compound; symmetry; system; method; remark; result; experiment
tetragonal intermetallic Mg₄GaSn; No. 123; -; r²SCAN; -; "lattice parameter a 4.653 angstrom; c-axis lattice parameter 6.675 angstrom; ρ 3.282 g/cm³; mean nearest-neighbour (NN) spacing 2.830 angstrom"; -
VHfCN; I41md; -; PBEsol+DMFT; -; "largest persistent d-electron local moment in the paramagnet 0.528 μB; largest instantaneous d-shell magnetic moment 1.846 μB; m*/m_band 1.540"; -
orthorhombic intermetallic Nb₅Pd; No. 65; ε_biax = +2% in the (010) plane; PET-OMat-S (machine-learned potential); -; cell volume per atom 18.1 Å³/atom; -
monoclinic barium hafnium titanium phosphide (Ba₃HfTi₂P₆); No. 12; -; PET-MAD-S 1.6 (machine-learned potential); -; "Voigt–Reuss–Hill shear modulus 49.80 GPa; aggregate Young's modulus Y (VRH) 122.1 GPa; ω_max(Γ) of the simulation cell 336.5 cm⁻¹; mixing enthalpy with respect to R-3m BaTiP₂ and R-3m BaHfP₂ 4.049 meV per atom; Poisson's ratio from the Hill-averaged bulk and shear moduli 0.226; longitudinal sound velocity vl (polycrystalline) 5.224 km s⁻¹"; -
monoclinic intermetallic Mg₃Hf₅Zr; No. 8; -; GGA-PBEsol; -; bulk modulus B 80 GPa; -
monoclinic As₃Ga₅Sb₂; No. 8; -; PET-OMAD-S (machine-learned potential); -; cell volume per atom 24.9 Å³/atom; -
triclinic AgCaGaSSe₂; No. 1; -; SOGGA11; -; orientationally averaged effective hole mass (harmonic average) 1.168 mₑ; -
trigonal BiIS; No. 156; -; vdW-DF3-opt1; -; cell volume per atom 31.9 Å³/atom; BiIS (Pnma): volume = 29.62 Å³/atom (diffraction)
BaCa4Cd; P4/mmm; +3% biaxial strain in the (001) plane; PET-OMAD-S (machine-learned potential); without LO-TO splitting; maximum zone-center phonon frequency (no LO-TO splitting) 166 cm⁻¹; -
AgAlSO5; C2/c; -; GGA-PBEsol; -; me* 0.45 mₑ; -
tetragonal cobalt aluminum germanide (CoAlGe); No. 129; ε_biax = +1% in the (110) plane; r2SCAN+rVV10; -; cell volume per atom 14.1 Å³/atom; -
rhombohedral strontium magnesium telluride (SrMgTe₂); No. 166; same cell size and shape as CaMgTe₂; BLYP; -; computed bandgap 1.79 eV; -
Ta4Ru3; P6/mmm; -; optB86b-vdW; -; average DOS within approximately ±0.2 eV of the Fermi level 1.502 states/eV per atom; -
L12 Pt₃Ti; -; -; PET-MAD-S 1.6 (machine-learned potential); -; lowest ω_opt(Γ) (< 0 if imaginary) 103.5 cm⁻¹; -
Ge3S4Se2; P3m1; -; r2SCAN+rVV10; -; cell volume per atom 20.9 Å³/atom; -
tetragonal Ge₂HgMgP₄; No. 82; -; PET-MAD-S 1.6+D3(BJ) (machine-learned potential); -; bulk modulus B 72 GPa; -
tetragonal Ag₂KSbSe₄; No. 121; ε_biax = -0.5% in the (100) plane; r²SCAN; -; "c-axis lattice parameter 8.968 angstrom; ρ 4.990 g/cm³; mean nearest-neighbour (NN) spacing 2.652 angstrom; shortest K–X distance (X in the first shell) 3.338 angstrom; maximum first-shell bond length around potassium 3.338 angstrom; strain along the (100) plane normal 0.695 %"; -
LuScB4; Pmmm; -; GGA-PBEsol; doubtful; ω_max(Γ) of the simulation cell 765.5 cm⁻¹; -
cubic tungsten oxide (WO₃); No. 221; +3.6% biaxial strain in (111), no Poisson relaxation; PBEsol+SOC; without LO-TO splitting; maximum zone-center phonon frequency (no LO-TO splitting) 505 cm⁻¹; -
tetragonal GeSi₃TaW; No. 99; ε_biax = +1.6% in the (100) plane; HSE06; -; "average DOS within approximately ±0.2 eV of the Fermi level 0.200 states/eV per atom; strain energy per atom 8.556 meV per atom; avg. in-plane stress (+ = tension) 5.705 GPa"; -
rhombohedral intermetallic SrNiAuAg; No. 160; -; HSE06; -; computed bandgap 0.00 eV; -
trigonal As₅Ga₅InSb; No. 156; -; GFN1-xTB (tight binding); without LO-TO splitting; maximum zone-center phonon frequency (no LO-TO splitting) 256 cm⁻¹; -
tetragonal Al₃PSb₂; No. 119; +1% biaxial strain in (110), no Poisson relaxation; r²SCAN; -; "strain energy per atom 2.354 meV per atom; avg. in-plane stress (+ = tension) 1.408 GPa"; -
PbSn3S4; Cmmm; -; SOGGA11; -; cell volume per atom 23.7 Å³/atom; -